We ran r²SCAN on trigonal Ag2ZrP2 (P-3m1, #164) (remark: without LO-TO splitting) and found that its highest optical phonon frequency at Γ is 292 1/cm.

When orthorhombic Al5P2As3 (Imm2, #44) is calculated with PET-OMat-S+D3(BJ) (machine-learned potential), the bulk modulus K is 79 GPa.

When Mo3W5 (I-4m2) (on the lattice of Nb3W5) is calculated with GGA-PBEsol, the electrical resistivity at 300 K is 7 μΩ cm.

When trigonal InGaAlN3 (P3m1, #156) is calculated with HSE, the computed electronic band gap is 2.0 eV.

When rhombohedral Y3Ag4InO8 (R-3m, #166) is calculated with M05, the computed E_g^dir is 4.320 eV.

We ran GGA-PBEsol on orthorhombic Mg5HgO6 (Amm2, #38) and found that its mean atomic volume is 12 Å3/atom.

When Cd5MgS6 (C2/m) is calculated with GGA-PBEsol, the E_form is -0.7 eV atom⁻¹.

When In2BiSbS4 (P2/m) is calculated with r2SCAN+SOC, the mean atomic volume is 24 Å3/atom.

When tetragonal RbLiHgSe2 (I-4m2, #119) is calculated with DFT-LDA, the reciprocal of the direction-averaged inverse hole effective mass is 0.258 m_e.

We ran PET-OMat-S (machine-learned potential) on monoclinic Li2Ga2Se3Te (C2, #5) (-2% (010) biaxial strain) and found that its mean atomic volume is 25 Å3/atom.

We ran AM05 on SrBiS2Cl (C2/m) and found that its E_form is -1.3 eV atom⁻¹.

When monoclinic InSnBi (Cm, #8) is calculated with r²SCAN, the electronic density of states near the Fermi level (within about 0.4 eV) is 0.524 states/eV per atom.

When orthorhombic CuIrNi2Al4 (Pmm2, #25) is calculated with AM05 (remark: doubtful: the k-mesh, or the interpolation on it, may be too coarse), the electronic density of states near the Fermi level (within about 0.2 eV) is 0.287 states/eV per atom.

When monoclinic Lu3BiO3 (C2/m, #12) is calculated with r²SCAN, the average distance from Lu to its 4 nearest neighbors is 2.250 Å.

We ran HSE on tetragonal MgCu2SiS4 (I-42m, #121) (+2.25% biaxial (001) strain at constant perpendicular cell length) and found that its computed electronic band gap is 2.7 eV. Experimentally, unstrained MgCu2SiS4 (Pmn21) has a band gap of 3.2 eV (powder, UV/Vis/NIR diffuse reflectance).

We ran GGA-PBEsol on RuHCl6 (C2/m) (at 2 GPa) and found that its maximum atom-resolved spin moment is 1.505 Bohr magnetons.